How well do first-principles methods describe L12 Mn3Ir?

Band gap
- calculated, r2SCAN: 0.00 eV
- calculated, PBE: 0.00 eV
- lab: 0 eV (L12 (AuCu3 type), metallic, no gap)

Lattice constant a
- calculated, PBE: 3.686 Å
- calculated, r²SCAN+rVV10: 3.8 Å
- calculated, AM05: 3.61 Å
- calculated, revTPSS: 3.65 Å
- calculated, PBE0: 3.911 Å
- calculated, optB88-vdW: 3.679 Å
- calculated, LDA: 3.566 Å
- calculated, r²SCAN+D4: 3.804 Å
- calculated, PBEsol: 3.62 Å
- calculated, r²SCAN0: 3.925 Å
- calculated, rev-vdW-DF2: 3.655 Å
- calculated, MS2: 3.671 Å
- calculated, r2SCAN: 3.821 Å
- calculated, HSE06+D3: 3.86 Å
- lab: 3.794 Å (γ', ordered Cu3Au type)
- lab: 3.78 Å (L12 (AuCu3 type))
- lab: 3.77 Å
- lab: 3.778 Å (L12 ordered cubic)

Density
- calculated, PBE: 11.84 g/cm³
- calculated, r2SCAN: 10.66 g/cm³
- lab: 11070 kg/m³, or 11.07 g/cm³ (L12 (AuCu3 type))